DFT results

| compound | symmetry | case | theory | remark | result | experiment |
|---|---|---|---|---|---|---|
| K3HI2 | P4/mmm | - | HSE06@PBE | - | theoretical electronic band gap 4.5 eV | - |
| InGaBi2 | P3m1 | - | PET-OMat-S (machine-learned potential) | - | G_VRH 15.13 GPa; Young's modulus E in the Hill approximation 39.24 GPa; elastic constant C11 53.83 GPa; elastic constant C12 24.56 GPa; elastic constant C13 17.55 GPa; elastic constant C33 62.48 GPa | - |
| MnCoNi6 | C2/m | +0.5% biaxial strain in the (001) plane | MEAM (force field) | - | average volume per atom 11 Å^3/atom | - |
| Ge2CO6 | C222 | at 7.5 GPa | DFT (PBE) | - | me* 0.49 m_e | - |
| CsPbBr2I | Pmmm | on the lattice of CsPbCl2I | HSE06@PBE | - | theoretical direct band gap 3.300 eV | - |
| WMoO6 | Pmm2 | +2.4% biaxial strain in the (001) plane | PET-OMat-S (machine-learned potential) | - | E_strained − E_unstrained 22.23 meV/atom; mean in-plane stress (negative in compression) 10.32 GPa | - |
| WMoS3Se | Cm | +3% biaxial strain in the (100) plane, other dimensions held | GFN1-xTB (tight binding) | doubtful: it relaxed to a cell whose proportions differ from the given one's by over 8% | directionally averaged hole effective mass (harmonic mean) 0.945 m_e; E_strained − E_unstrained 19.53 meV/atom; mean in-plane stress (negative in compression) 5.612 GPa | - |
| Li2CuTeS3I | Cm | +2% biaxial strain in the (010) plane, other dimensions held | DFT (PBE) | doubtful | longest Li–neighbour distance in the first coordination sphere 2.673 Å | - |
| CaLa2SnO6 | R-3 | at 3 GPa | DFT (r2SCAN) | - | theoretical direct band gap 5.320 eV | - |
| InGaAl2N4 | Pm | - | optB88-vdW | - | directionally averaged hole effective mass (harmonic mean) 1.026 m_e | - |
| W2MoO9 | Cmmm | - | PET-OMat-S (machine-learned potential) | - | frequency of the lowest Γ-point optical mode (negative values denote imaginary frequencies) -326.5 cm-1 | - |
| Al5C3As | P6_3mc | - | PET-MAD-S 1.6 (machine-learned potential) | - | G_VRH 62.66 GPa; Young's modulus E in the Hill approximation 160.9 GPa; elastic constant C11 198.1 GPa; elastic constant C12 90.16 GPa; elastic constant C13 62.53 GPa; elastic constant C33 299.1 GPa | - |
| Ni2PAsSe6 | Cm | - | DFT-LDA | - | average DOS within approximately ±0.2 eV of the Fermi level 0.701 states/eV per atom | - |
| CaLa2S4 | I-42d | - | DFT (r2SCAN) | - | enthalpy of formation -2.5 eV/atom | - |
| La2YAl3O9 | P-3m1 | -0.8% uniaxial strain along [11-20] | AM05 | doubtful | directionally averaged hole effective mass (harmonic mean) 0.857 m_e | - |
| Pb3CdSn2Se6 | Cmmm | - | MS2 | doubtful | average DOS within approximately ±0.4 eV of the Fermi level 0.053 states/eV per atom | - |
| Co3Cu2 | Immm | -0.8% uniaxial strain along [100] | DFT-LDA | - | average volume per atom 10 Å^3/atom | - |
| Er4Co3Ga8Sn8 | P4/mmm | - | DFT (PBE) | - | average volume per atom 21 Å^3/atom | - |
| antifluorite Rb2Se | Fm-3m | +2.4% biaxial strain in the (110) plane, other dimensions held | GW (G0W0 from PBE) | - | theoretical electronic band gap 3.1 eV | - |
| Y2Ge2O5 | P-3m1 | - | HSE06@PBE | - | theoretical direct band gap 1.790 eV | - |
| Li4AgF5 | C2/m | +1.5% biaxial strain in the (001) plane | HSE06@PBE | - | theoretical electronic band gap 4.8 eV | - |
| rock salt RbBr | - | at 2 GPa | LAK | - | theoretical direct band gap 5.144 eV | RbBr (rocksalt, Fm-3m) at ambient pressure: band gap = 7.4 eV |
| FeAu4 | R-3m | - | DFT (r2SCAN) | - | magnetic moment 0.6 μB/atom | FeAu4 (alloy, Fm-3m): saturation moment per atom = 0.52 μB (saturation magnetisation at 5 K) |
| Cu3BrI2 | Cc | - | vdW-DF | - | theoretical electronic band gap 1.1 eV | - |
| KI | Fm-3m | -1.5% uniaxial strain along [110] | PBEsol+D3(BJ) | - | E_strained − E_unstrained 0.323 meV/atom; uniaxial stress σ (positive in tension) -0.165 GPa | - |
| delta-Ga2O3 | - | - | PET-MAD-S 1.6 (machine-learned potential) | - | average volume per atom 10 Å^3/atom | Ga2O3 (C2/m): volume = 10.44 Å³/atom (273 K, diffraction) |
| Si2GeSn | P3m1 | +0.75% uniaxial strain along [11-20] | DFT (r2SCAN) | - | average volume per atom 24 Å^3/atom | - |
| TaNbO5 | Pm | - | DFT (PBEsol) | - | a-axis lattice constant 3.839 Å; unit-cell parameter b 3.852 Å; c-axis lattice parameter 6.772 Å; crystallographic density Dx 6.103 g cm⁻³; mean nearest-neighbor separation 1.921 Å; interaxial angle β in the conventional cell 106.0 deg | - |
| monoclinic ZrO2 | P2_1/c | +2.25% biaxial strain in the (001) plane, other dimensions held | AM05 | - | me* 1.77 m_e | - |
| MnFePtNi9 | P3m1 | - | DFT (PBE) | - | magnetic moment 1.0 μB/atom | - |
| cubic perovskite BaZrO3 | - | - | DFT (PBE) | - | crystallographic density Dx 6.062 g cm⁻³; mean nearest-neighbor separation 2.291 Å; a-axis lattice constant 4.231 Å; ⟨d⟩ from the Ba site to its 5 NNs 2.992 Å | density = 6.26 g/cm³ (cubic, theoretical density), a = 4.191 Å (cubic) |
| Nb4AlN5 | C2/m | - | AM05 | - | average DOS within approximately ±0.2 eV of the Fermi level 0.306 states/eV per atom | - |